We ran PBE on Ga4Sb3Bi (P-4m2) and found that its GH is 23.07 GPa, its Young's modulus (Voigt–Reuss–Hill average) is 58.03 GPa, its elastic stiffness coefficient c11 is 74.92 GPa, its elastic stiffness coefficient c12 is 20.60 GPa, its elastic stiffness coefficient c13 is 27.62 GPa and its elastic stiffness coefficient c33 is 58.56 GPa.
When NbWTe4 (P-6m2) (+2% uniaxial strain along [1-100], other dimensions held) is calculated with LDA, the electronic density of states near the Fermi level (within about 0.2 eV) is 0.562 states/eV per atom.
We ran PET-OMAD-S (machine-learned potential) on InGa2N2Bi (P3m1) and found that its E_f is -0.06 eV/atom.
When ordered Cd0.5Hg0.5S0.5Te0.5 (P3m1) (uniaxially strained by +1% along [0001]) is calculated with SevenNet-0+D3(BJ) (machine-learned potential), the strain energy is 0.348 meV atom⁻¹ and the axial stress under uniaxial loading (tensile positive) is 0.370 GPa.
We ran PBEsol on ordered GaAs0.75Sb0.25 (Cm) (at the lattice parameters of In4As3Sb) and found that its mean distance to the closest neighbouring atom is 2.641 Å and its average distance from the Ga site to its 4 nearest neighbors is 2.686 Å.
When ZrVN2 (P4/mmm) is calculated with CHGNet 0.3.0 (machine-learned potential), the volume per atom is 10.8 Å^3/atom.
We ran PBE on MgP2W2O10 (P1) and found that its computed band gap Eg is 0.00 eV.
When Li4SnSiP4 (Amm2) (at 12 GPa) is calculated with PBE, the electronic density of states near the Fermi level (within about 0.2 eV) is 0.174 states/eV per atom.
When AuCuI2 (R3m) is calculated with PET-OMat-S (machine-learned potential), the elastic stiffness coefficient c44 is 10.31 GPa, the νH is 0.370, the longitudinal wave speed cL in a polycrystal is 2.668 km/s, the transverse sound velocity vt of the polycrystalline aggregate is 1.212 km/s and the elastic Debye temperature θD is 129.2 K.
We ran WC on CdHg2Se3 (P3m1) and found that its volume per atom is 29.5 Å^3/atom.
When CaTiAsI (Pmm2) is calculated with r2SCAN, the computed band gap Eg is 0.00 eV.
We ran PBEsol on InAl2As3 (C222) (uniaxially strained by -1.6% along [010]) and found that its computed band gap Eg is 1.06 eV.
When a sheet of Sb2S3 (on the lattice of Sb2Se3) is calculated with HSE06@PBE, the E_vac − E_VBM is 5.94 eV.
We ran PBEsol on LiInOTe (Pmm2) (-1.5% biaxial strain in the (001) plane) and found that its volume per atom is 21.3 Å^3/atom.
We ran GFN1-xTB (tight binding) on TaWMo2Se8 (P-6m2) (under biaxial strain of -2.4% in the (0001) plane, other dimensions fixed) and found that its electronic density of states near the Fermi level (within about 0.4 eV) is 0.303 states/eV per atom, its strain energy is 12.56 meV atom⁻¹ and its half-trace of the in-plane stress tensor (compression negative) is -4.461 GPa.
We ran PBEsol on Mn2ZrGeO6 (R3) and found that its ρ is 5.640 g/cm3, its mean distance to the closest neighbouring atom is 1.957 Å, its a is 5.220 Å, its lattice parameter c is 13.84 Å and its average distance from the Ge site to its 6 nearest neighbors is 1.919 Å.
When MnCo3PbGa3 (R3) (-1% (0001) biaxial strain) is calculated with PBEsol, the largest single-site spin moment (m_max) is 2.995 μB, the strain energy is 1.310 meV atom⁻¹ and the half-trace of the in-plane stress tensor (compression negative) is -1.508 GPa.
In experiments on unstrained CaMg2Bi2 (P-3m1), the volume is 29.76 Å³/atom (diffraction). We ran r2SCAN on CaMg2Bi2 (P-3m1) (+0.5% (0001) biaxial strain) and found that its volume per atom is 30.3 Å^3/atom.
We ran PBE on Ge2Sc2Te5 (Cm) and found that its average distance from the Sc site to its 6 nearest neighbors is 2.958 Å.
When Sr2TiSnO6 (I4/m) (+1.2% (001) biaxial strain) is calculated with optB88-vdW (remark: doubtful), the directionally averaged hole effective mass (harmonic mean) is 1.907 m_e.
When AlN (phase not stated) is measured, the band gap is 6.2 eV (298 K, second group's measurement, ±0.1 eV, optical absorption). We ran PW91 on layered hexagonal AlN (P63/mmc) (started as P63/mmc) and found that its computed band gap Eg is 3.31 eV.
We ran PBEsol on IrRhNiAl3 (P3m1) and found that its electronic density of states near the Fermi level (within about 0.2 eV) is 0.535 states/eV per atom, its isotropically averaged Drude plasma energy is 5.117 eV, its unscreened plasma energy in the basal plane is 5.192 eV, its ωp ∥ c is 4.963 eV, its direction-averaged ρλ is 11.58 10⁻¹⁶ Ω m² and its basal-plane ρλ is 11.24 10⁻¹⁶ Ω m².
We ran PET-OMAD-S (machine-learned potential) on SnPbGe2 (P3m1) and found that its GH is 18.65 GPa, its Young's modulus (Voigt–Reuss–Hill average) is 49.09 GPa, its elastic stiffness coefficient c11 is 70.52 GPa, its elastic stiffness coefficient c12 is 34.50 GPa, its elastic stiffness coefficient c13 is 26.47 GPa and its elastic stiffness coefficient c33 is 84.24 GPa.
When Na4FeGaO5 (Cmcm) is calculated with r2SCAN, the largest single-site spin moment (m_max) is 4.020 μB.
We ran r2SCAN+rVV10 on Ga2BiBr (P-6m2) (remark: doubtful: it includes the strain energy of another functional's geometry) and found that its E_f is -0.16 eV/atom.
When HfSnGe4Si2O16 (C2/m) (sheared by +4.5% between the [001] and [010] axes) is calculated with PBEsol, the mean distance to the closest neighbouring atom is 1.859 Å, the d_min(Si–first shell) is 1.781 Å and the first-shell Si bond distance (max.) is 1.857 Å.
When ordered Si0.5Ge0.25Sn0.25 (P-6m2) is calculated with r2SCAN, the volume per atom is 24.1 Å^3/atom.
When Ge2Sn3SiN8 (Pm) (-0.75% biaxial strain in the (100) plane) is calculated with r2SCAN, the a is 8.396 Å, the lattice parameter b is 3.192 Å, the lattice parameter c is 8.372 Å, the ρ is 5.442 g/cm3, the mean distance to the closest neighbouring atom is 1.858 Å and the d_min(N–first shell) is 1.729 Å.
We ran Stillinger-Weber (force field) on ordered CdSe0.5Te0.5 (P-4m2) (remark: without LO-TO splitting) and found that its maximum zone-center phonon frequency (no LO-TO splitting) is 242 cm-1.
When La2Co3 (Cmce) (+2.4% uniaxial strain along [001], other dimensions held) is calculated with PBEsol, the mean distance to the closest neighbouring atom is 2.585 Å, the d_min(Co–first shell) is 2.355 Å and the first-shell Co bond distance (max.) is 2.430 Å.
When ordered Ta0.75Nb0.25C (C2/m) (+1.6% [010] uniaxial strain, lateral dimensions fixed) is calculated with r2SCAN, the electronic density of states near the Fermi level (within about 0.2 eV) is 0.332 states/eV per atom, the strain energy is 5.283 meV atom⁻¹ and the axial stress under uniaxial loading (tensile positive) is 9.478 GPa.
When T′-lanthanum cuprate (I4/mmm) (at the lattice parameters of La2PdO4) is calculated with PBE, the computed band gap Eg is 0.00 eV.